DFT results

Hf₂IrRhCo₂Ga₂ (P4̄m2) by TPSS -> magnetic moment per atom 0.25 μB per atom
ZrCo₆Pb₄Si₂ (P6̄m2) by DFT-PBEsol -> V/N 15.2 Å^3/atom
cubic perovskite barium titanate by DFT-PBEsol (remark: without LO-TO splitting) -> highest phonon wavenumber at q = 0 (without LO–TO splitting) 467 1/cm; vs lab value: BaTiO3 (P4mm): highest zone-centre phonon = 519 cm⁻¹ (polycrystal, Raman)
CaNi₂Pd₂In₆ (Amm2) by PET-OMat-S (machine-learned potential) -> bulk modulus 78 GPa
Pb₂Hg₂STe₃ (P3m1) by DFT-HSE06 -> V/N 37.6 Å^3/atom
Mg2CdHg2Te5 (F222) by DFT-r2SCAN -> energy per atom referenced to the C222 atomic arrangement -2.870 meV/atom
SrPbMo₂O₈ (I4̄), on the lattice of CaPbMo2O8 by DFT-r2SCAN -> computed bandgap 2.98 eV
CaPdSnGe (R3m), on the lattice of CaPdGaGe by DFT-r2SCAN -> average nearest-neighbor distance ⟨dNN⟩ 2.648 Å, average distance from the Sn site to its 3 nearest neighbors 2.556 Å
C12H8AgN5O3 (C2), at 2 GPa by DFT (LDA) -> mh* (harmonic average over directions) 3.324 m₀
CO₂ (carbon dioxide) (R3̄c), at 1 GPa by HSE06+D3 -> unit cell dimension a 9.734 Å, lattice constant c 12.02 Å, mass per unit volume 1.779 g/cc, average nearest-neighbor distance ⟨dNN⟩ 1.161 Å, shortest O–neighbor distance in the first coordination shell 1.161 Å, longest center-to-vertex distance in the O coordination polyhedron 1.161 Å; vs lab value: CO2 (solid, Pa-3) at ambient pressure: density = 1.56 g/cm³ (solid)
C6H4BrNO (P21) by B3LYP -> computed minimum vertical band gap 2.867 eV
Y₃AlTe₆ (R3̄), at 1 GPa by DFT-HSE06 -> V/N 31.5 Å^3/atom
La₂Y₃PdPt (P1̄) by DFT-PBEsol -> V/N 27.0 Å^3/atom
Hf₅TiRh₈In₂ (P2/m), +2.4% biaxial strain in the (100) plane, other dimensions held by DFT-HSE06 -> density of states within about 0.4 eV of the Fermi energy 0.473 states/eV per atom
C5H4I2OS2 (C2/c) by HSE06+D3(BJ) (remark: without LO-TO splitting) -> highest phonon wavenumber at q = 0 (without LO–TO splitting) 3212 1/cm
Y₄Cu₄Se₃STe₄ (Pm) by DFT-PBEsol -> V/N 25.0 Å^3/atom